First-principles data

When BaCaN4 (C2) is calculated with HSE06, the computed lowest direct bandgap is 0.83 eV.
When Cs3Cu2I5 (Pnma) is calculated with HSE06, the computed lowest direct bandgap is 3.86 eV, the computed electronic band gap Eg with SOC included is 3.68 eV and the computed SOC-corrected minimum direct gap is 3.68 eV. In experiments on it, the band gap is 3.8 eV (single crystal) and the optical gap is 4.1 eV (300 K, lowest peak of the photoluminescence excitation spectrum).
We ran HSE06 on Mg3P2 (trimagnesium diphosphide) (R-3c) and found that its computed lowest direct bandgap is 1.90 eV and its computed electronic band gap Eg with SOC included is 1.90 eV. Experiment gives Mg3P2 (Ia-3) a band gap of 1.6 eV (approximate value).
When (CH6N3)(BF4) (R3m) is calculated with HSE06, the computed lowest direct bandgap is 7.40 eV and the computed electronic band gap Eg with SOC included is 7.35 eV. Experiment gives it an optical gap of 6.42 eV (UV transmission cut-off edge).
We ran HSE06 on Na3Mg2FeO6 (C2/m) and found that its computed lowest direct bandgap is 2.79 eV.
When Rb6BaI8 (Fm-3m) is calculated with r2SCAN+rVV10, the computed lowest direct bandgap is 4.57 eV and the computed electronic band gap Eg with SOC included is 4.26 eV.
When MgCoF4 (I-42m) is calculated with HSE06, the computed lowest direct bandgap is 5.53 eV.
We ran HSE06 on AgScCr2O8 (I-4m2) and found that its computed lowest direct bandgap is 1.77 eV and its computed electronic band gap Eg with SOC included is 1.74 eV.
We ran r²SCAN on Tb2NpN4 (Pbam) (remark: 4f levels left out) and found that its computed lowest direct bandgap is 1.17 eV and its computed electronic band gap Eg with SOC included is 0.80 eV.
We ran r2SCAN+rVV10 on Rb6I3BrCl2 (C2/m) and found that its computed lowest direct bandgap is 4.31 eV and its computed electronic band gap Eg with SOC included is 4.01 eV.
We ran HSE06 on NH4FeMo2O8 (Pnma) and found that its computed lowest direct bandgap is 3.83 eV.
We ran HSE06 on Cs2RuF8 (C2/m) and found that its computed lowest direct bandgap is 3.42 eV.
We ran HSE06 on CaCrAmO4 (P-1) and found that its computed lowest direct bandgap is 3.01 eV.
We ran HSE06 on NiCN2 (nickel cyanamide) (P6_3/mmc) and found that its computed lowest direct bandgap is 3.64 eV.
When SrTaO2N (strontium tantalum oxynitride) (Pc) is calculated with r²SCAN, the computed lowest direct bandgap is 1.96 eV and the computed electronic band gap Eg with SOC included is 1.91 eV. Measurements on SrTaO2N (I4/mcm) find an optical gap of 2.1 eV (powder, diffuse reflectance onset). Measurements on SrTaO2N (tetragonal perovskite, I4/mcm) find a band gap of 2.1 eV (powder, diffuse reflectance).
When Sr2CaMoN4 (Pmn2_1) is calculated with HSE06, the computed lowest direct bandgap is 3.15 eV and the computed electronic band gap Eg with SOC included is 3.12 eV.
When PbGeTe2 (R-3m) is calculated with HSE06, the computed lowest direct bandgap is 0.95 eV, the computed electronic band gap Eg with SOC included is 0.27 eV and the computed SOC-corrected minimum direct gap is 0.32 eV.
We ran r2SCAN+U on Sr2CuO2(CO3) (I4/m) and found that its computed lowest direct bandgap is 1.74 eV.
We ran HSE06 on Li2Y2USe6 (C2/m) and found that its computed lowest direct bandgap is 2.56 eV.
When Dy2Zn(SO4)2(TeO3)2 (P-1) is calculated with GW (G0W0 from r2SCAN) (remark: 4f levels left out), the computed lowest direct bandgap is 7.03 eV, the quasiparticle weight at the valence band maximum is 0.78, the quasi-particle pole strength at the conduction band bottom is 0.83, the computed electronic band gap Eg with SOC included is 6.74 eV and the computed SOC-corrected minimum direct gap is 6.98 eV.
When KCaLaH6 (P-6) is calculated with HSE06, the computed lowest direct bandgap is 4.35 eV and the computed electronic band gap Eg with SOC included is 4.06 eV.
We ran r2SCAN+U on LaMn3Sc4O12 (Im-3) and found that its computed lowest direct bandgap is 2.80 eV.
When K2AgCuF6 (Fm-3m) is calculated with r²SCAN, the computed lowest direct bandgap is 0.37 eV.
When Gd2CI2 (P-3m1) is calculated with HSE06, the computed lowest direct bandgap is 1.15 eV and the computed electronic band gap Eg with SOC included is 0.87 eV.